Computed values

Experiment gives unstrained Li (P63/mmc) a volume of 21.34 Å³/atom (78 K, diffraction). At the revPBE+D3(BJ) level, hcp Li (space group P63/mmc, No. 194) (+3% [0001] uniaxial strain) shows a volume of 17.6 Å³ per atom.

In experiments on AuGa2 (Fm-3m), the volume is 18.57 Å³/atom (diffraction). At the DFT-PBEsol level, AuGa2 (space group Fm-3m, No. 225) shows a volume of 18.8 Å³ per atom.